Simulation summary

Calculations on tetragonal beryllium silver bromide BeAg2Br4 (space group I-42m) with PBEsol yield an average volume per atom of 28.1 A^3/atom.
Calculations on cubic PdSn intermetallic (space group P213) with LDA yield an average volume per atom of 17.8 A^3/atom. When PdSn (Pnma) is measured, the volume is 18.74 Å³/atom (diffraction).
Calculations on cubic ScZrW4 intermetallic (space group F-43m) with r²SCAN+SOC yield an average volume per atom of 18.4 A^3/atom.
With r²SCANh+SOC, we obtain for monoclinic Ga2AlB2P5 (space group Cm) an average volume per atom of 16.5 A^3/atom.
Calculations on rhombohedral Ag2Zn3 intermetallic (space group R-3m) with HISS yield an average volume per atom of 15.6 A^3/atom.
With PBEsol, we obtain for orthorhombic Al2BP3 (space group Imm2) ((001) biaxial strain, ε = +0.75%) an average volume per atom of 17.3 A^3/atom.
Calculations on 1T-SiTe2 with LDA yield an average volume per atom of 26.2 A^3/atom.
Calculations on tetragonal Rb5NaO2Te (space group P4/mmm) with SevenNet-l3i5 (machine-learned potential) yield an average volume per atom of 36.3 A^3/atom.